Simulation summary

## zinc-blende CdS (F-43m), 4 GPa
DFT-PBE results
remark: doubtful
static dielectric constant ε_0: 9.3
observed: CdS (P63mc) at ambient pressure: static permittivity 9.3

## wurtzite BN, (0001) plane strained biaxially by +1%
DFT (LDA) results
static dielectric constant ε_0: 6.8
observed: unstrained BN (phase not stated): static permittivity 7.1

## ZrO2 (P42/nmc), +3% uniaxial strain along [110]
DFT-PBEsol results
remark: doubtful
static dielectric constant ε_0: 82.5
observed: unstrained ZrO2 (tetragonal, P42/nmc): static permittivity 26 (ceramic, 298 K, at 100 kHz)

## NaSbF6 (Fm-3m), uniaxially strained by +1.6% along [110], zero transverse strain
DFT-PBEsol results
static dielectric constant ε_0: 3.6

## willemite-II Si3N4
DFT-PBEsol results
static dielectric constant ε_0: 9.5
observed: Si3N4 (phase not stated): static permittivity 7.5 (300 K)

## Cd2ZnS2Se (P3m1), uniaxial strain ε = +3.6% along [11-20]
DFT-PBE results
remark: doubtful
static dielectric constant ε_0: 10.9

## ScLuO3 (P3m1), (0001) biaxial strain, ε_∥ = +2.4%, ε_⊥ = 0
DFT-PBEsol results
static dielectric constant ε_0: 27.2

## Al6P5N (P31m), +1.2% biaxial strain in the (0001) plane
DFT-PBEsol results
static dielectric constant ε_0: 11.6

## BeZnSe2 (P3m1)
DFT-PBE results
static dielectric constant ε_0: 9.1

## Ag2S (Cmcm)
DFT-PBEsol results
remark: doubtful
static dielectric constant ε_0: 14.1
observed: Ag2S (P21/c): static permittivity 10 (300 K)

## 4H-SiC (P63mc), (10-10) plane strained biaxially by -0.5%
DFT-PBEsol results
static dielectric constant ε_0: 10.6
observed: unstrained SiC (4H, P63mc): static permittivity 9.66 (300 K)

## ZrNF (F-43m)
DFT-PBEsol results
static dielectric constant ε_0: 35.1

## 2H-ZnS, initial structure: wurtzite
DFT-PBE results
static dielectric constant ε_0: 9.2
observed: ZnS (F-43m): static permittivity 8.9 (300 K, oscillator fit to infrared reflectivity)

## Mg2SSe (P3m1)
DFT-PBE results
static dielectric constant ε_0: 7.1

## NaCl-type MgSe
DFT (LDA) results
static dielectric constant ε_0: 16.6

## NaCu3O2 (R-3m), 5 GPa
DFT-PBEsol results
static dielectric constant ε_0: 9.5